DFT results

rev-vdW-DF2 gives trigonal W2PtSe2Te4 [P3m1, #156] an atomic volume of 24.6 Å³/atom.
Experiment gives GaP (F-43m) a highest zone-centre phonon of 364.2 cm⁻¹ (far-infrared ellipsometry). PBEsol+D3(BJ) predicts that 3C-GaP (remark: without LO-TO splitting) has a maximum zone-center phonon frequency (no LO-TO splitting) of 368 1/cm.